Simulation summary

With DFT-PBEsol, we obtain for Mn₂Ir₂Co₂GaSi [P4̄m2] (+0.75% biaxial strain parallel to (001)) a unit cell dimension a of 4.135 angstrom, a c-axis length of 5.792 angstrom, a density ρ of 11.90 g cm⁻³, an avg. NN distance rNN of 2.505 angstrom, a distance from manganese to the closest atom in its first coordination shell of 2.486 angstrom and a longest center-to-vertex distance in the Mn coordination polyhedron of 2.563 angstrom.
Calculations on Sr₂Ni₂CP₂ [C2/m] with optB88-vdW yield a density of states within about 0.2 eV of the Fermi energy of 0.457 states/eV per atom.
With PET-MAD-S 1.6 (machine-learned potential), we obtain for HfPo [Fm3̄m] a volume per atom of 27.2 Å³ per atom. Experiment gives HfPo (P63/mmc) a volume of 23.95 Å³/atom (diffraction).
With DFT-r2SCAN, we obtain for PbBiAsSe₅ [P1̄] an incompressibility of 15 GPa.
Calculations on fcc metallic silver (-0.75% biaxial strain parallel to (110)) with EAM (force field) yield a strain energy of 1.072 meV/atom and an average of the two in-plane principal stresses (tension taken as positive) of -1.347 GPa.
With DFT-r2SCAN, we obtain for the sodium indium selenide NaInSe₂ [I4̄2d] (with the lattice vectors of NaInS₂) a me* of 0.23 m_e.
Calculations on Cu5AgP [P4/mmm] (+6.75% shear strain between [110] and [001]) with DFT-r2SCAN yield a R at 589 nm of 57.25 %, a refractive index at 589 nm of 2.290, an extinction coefficient k at 589 nm of 3.256, a refractive index at 193 nm of 1.266 and an extinction coefficient k at 193 nm of 1.658.
With DFT-PBEsol, we obtain for intermetallic Pd₂Ni [P3̄m1] a polycrystalline longitudinal sound velocity of 5.232 km s⁻¹, an isotropic aggregate VS of 2.624 km s⁻¹ and a Debye temperature from elastic constants of 369.3 K.
Calculations on BaCuTeO₆ [P312] with PBEsol+SOC yield a density of states within about 0.2 eV of the Fermi energy of 0.556 states/eV per atom.
Calculations on intermetallic CrRh₂In [I4/mmm] with MS0 yield a theoretical VBM–CBM gap of 0.00 eV.
Calculations on intermetallic W₄Ru₃Co [I4/mmm] with DFT-r2SCAN yield a density of states within about 0.2 eV of the Fermi energy of 0.876 states/eV per atom.
Calculations on In₃Al₂P₃As₂ [Cm] with PET-OMat-S (machine-learned potential) yield a minimum optical phonon frequency ω_min at the Γ point (imaginary modes negative) of 53.64 cm⁻¹.
Calculations on intermetallic Sc₄WMn₅ [P4/mmm] (ferromagnetic) with DFT-PBEsol yield a volume per atom of 15.0 Å³ per atom.
Calculations on ordered Hf₀.₅Ti₁.₅P [I4mm] with r2SCAN+SOC yield a volume per atom of 15.4 Å³ per atom.
Calculations on intermetallic ScPt₂Co [P4/mmm] with DFT (LDA) yield a magnetic moment of 0.37 μB per atom.
Calculations on Hg8Te3Se5 [Cm] with r2SCAN+rVV10 yield a me* of 0.19 m_e.